DFT results

## LaLuTi$_{2}$O$_{6}$ (I-42m)
SevenNet-0 (machine-learned potential) results
remark: without LO-TO splitting
highest-frequency Γ mode without LO–TO splitting: 608 cm-1

## InSc$_{2}$N$_{3}$ (P-3m1), at the lattice parameters of YSc$_{2}$N$_{3}$
MACE-MPA-0 (machine-learned potential) results
remark: without LO-TO splitting
highest-frequency Γ mode without LO–TO splitting: 545 cm-1

## TaNb3C4 (C2/m)
PET-OMat-S (machine-learned potential) results
remark: without LO-TO splitting
highest-frequency Γ mode without LO–TO splitting: 641 cm-1

## CSi$_{3}$ (R3m)
DFT-PBEsol results
remark: without LO-TO splitting
highest-frequency Γ mode without LO–TO splitting: 712 cm-1

## Cd2I3Cl (R-3m)
vdW-DF-cx results
remark: without LO-TO splitting
highest-frequency Γ mode without LO–TO splitting: 181 cm-1

## Zr$_{5}$SiN$_{8}$ (I-4)
DFT (LDA) results
remark: without LO-TO splitting
highest-frequency Γ mode without LO–TO splitting: 781 cm-1

## Cd$_{2}$STe (P3m1)
optB88-vdW results
remark: without LO-TO splitting
highest-frequency Γ mode without LO–TO splitting: 242 cm-1

## CsSbP$_{2}$O$_{8}$ (P-3), -0.8% [0001] uniaxial strain
DFT-PBEsol results
remark: without LO-TO splitting
highest-frequency Γ mode without LO–TO splitting: 1223 cm-1

## AlB$_{3}$N$_{3}$P (P3m1)
GFN1-xTB (tight binding) results
remark: without LO-TO splitting
highest-frequency Γ mode without LO–TO splitting: 1025 cm-1

## TaAs2 (I4/mmm)
MACE-MPA-0 (machine-learned potential) results
remark: without LO-TO splitting
highest-frequency Γ mode without LO–TO splitting: 200 cm-1
experimental value: TaAs2 (C2/m): highest zone-centre phonon = 286 cm⁻¹ (by Raman scattering, on a single crystal)

## Au4MgGe (P-6m2)
SevenNet-l3i5 (machine-learned potential) results
remark: without LO-TO splitting
highest-frequency Γ mode without LO–TO splitting: 237 cm-1

## Cd$_{3}$ZnS$_{4}$ (P-43m), ε$_{biax}$ = -1% in the (001) plane
DFT-PBEsol results
remark: without LO-TO splitting
highest-frequency Γ mode without LO–TO splitting: 301 cm-1

## Ge$_{5}$Si (Imm2)
GFN1-xTB (tight binding) results
remark: without LO-TO splitting
highest-frequency Γ mode without LO–TO splitting: 312 cm-1

## 2H-WTe2 (P63/mmc)
r2SCAN+rVV10 results
remark: without LO-TO splitting
highest-frequency Γ mode without LO–TO splitting: 247 cm-1

## wurtzite AlN (P6$_{3}$mc)
PET-MAD-S 1.6 (machine-learned potential) results
remark: without LO-TO splitting
highest-frequency Γ mode without LO–TO splitting: 732 cm-1
experimental value: AlN (F-43m): highest zone-centre phonon = 646 cm⁻¹ (film, infrared spectroscopic ellipsometry)

## rock-salt RbCl, pressure: 1 GPa
DFT-r2SCAN results
remark: without LO-TO splitting
highest-frequency Γ mode without LO–TO splitting: 134 cm-1
experimental value: RbCl (Fm-3m): highest zone-centre phonon = 118 cm⁻¹ (film, far-infrared transmission)

## Ag$_{9}$In$_{2}$Bi (P2/m)
MACE-MPA-0 (machine-learned potential) results
remark: doubtful; without LO-TO splitting
highest-frequency Γ mode without LO–TO splitting: 124 cm-1

## GeSb$_{2}$S$_{4}$ (R-3m)
SevenNet-l3i5 (machine-learned potential) results
remark: without LO-TO splitting
highest-frequency Γ mode without LO–TO splitting: 361 cm-1

## In$_{4}$Sb$_{3}$P (P-43m)
AM05 results
remark: without LO-TO splitting
highest-frequency Γ mode without LO–TO splitting: 272 cm-1

## Dion–Jacobson CsCa$_{2}$Nb$_{3}$O$_{10}$ (P4/mmm)
DFT-PBE results
remark: without LO-TO splitting
highest-frequency Γ mode without LO–TO splitting: 904 cm-1

## CaTiO$_{3}$ (Pm-3m), at the lattice parameters of PbTiO$_{3}$
MACE-MPA-0 (machine-learned potential) results
remark: without LO-TO splitting
highest-frequency Γ mode without LO–TO splitting: 492 cm-1

## TiSn$_{2}$S$_{5}$Se (P3m1)
MACE-MPA-0+D3(BJ) (machine-learned potential) results
remark: without LO-TO splitting
highest-frequency Γ mode without LO–TO splitting: 359 cm-1

## coesite (SiO$_{2}$), ε$_{biax}$ = -1.5% in the (001) plane
MACE-MPA-0 (machine-learned potential) results
remark: without LO-TO splitting
highest-frequency Γ mode without LO–TO splitting: 1215 cm-1
experimental value: unstrained SiO2 (rutile (stishovite), P42/mnm): highest zone-centre phonon = 967 cm⁻¹ (Raman scattering)

## Bi$_{2}$Te$_{3}$ (R-3m)
GFN1-xTB (tight binding) results
remark: without LO-TO splitting
highest-frequency Γ mode without LO–TO splitting: 176 cm-1
experimental value: highest zone-centre phonon = 137.6 cm⁻¹ (4 K, Raman scattering)

## Ge$_{3}$Si (P-4m2), ε$_{biax}$ = -2% in the (100) plane
DFT (LDA) results
remark: without LO-TO splitting
highest-frequency Γ mode without LO–TO splitting: 417 cm-1

## BaSiO$_{2}$S (P4/mmm)
MACE-MPA-0 (machine-learned potential) results
remark: without LO-TO splitting
highest-frequency Γ mode without LO–TO splitting: 367 cm-1

## Be$_{12}$Pt (I4/mmm), +2.25% [001] uniaxial strain
CHGNet 0.3.0 (machine-learned potential) results
remark: without LO-TO splitting
highest-frequency Γ mode without LO–TO splitting: 635 cm-1

## CdHgTe$_{2}$ (P3m1)
Stillinger-Weber (force field) results
remark: without LO-TO splitting
highest-frequency Γ mode without LO–TO splitting: 198 cm-1

## Sr$_{4}$Sb$_{2}$O (I4/mmm), at the lattice parameters of Sr$_{4}$As$_{2}$O
DFT-PBE results
remark: without LO-TO splitting
highest-frequency Γ mode without LO–TO splitting: 338 cm-1

## CuPt-ordered InGaSb$_{2}$, ε$_{biax}$ = -2.4% in the (0001) plane
DFT-PBE results
remark: without LO-TO splitting
highest-frequency Γ mode without LO–TO splitting: 201 cm-1

## CoFePt$_{2}$Ni$_{4}$ (Pmmm)
PET-OMat-S (machine-learned potential) results
remark: without LO-TO splitting
highest-frequency Γ mode without LO–TO splitting: 245 cm-1

## KAgH$_{2}$O$_{2}$ (Pma2)
SevenNet-0 (machine-learned potential) results
remark: without LO-TO splitting
highest-frequency Γ mode without LO–TO splitting: 3680 cm-1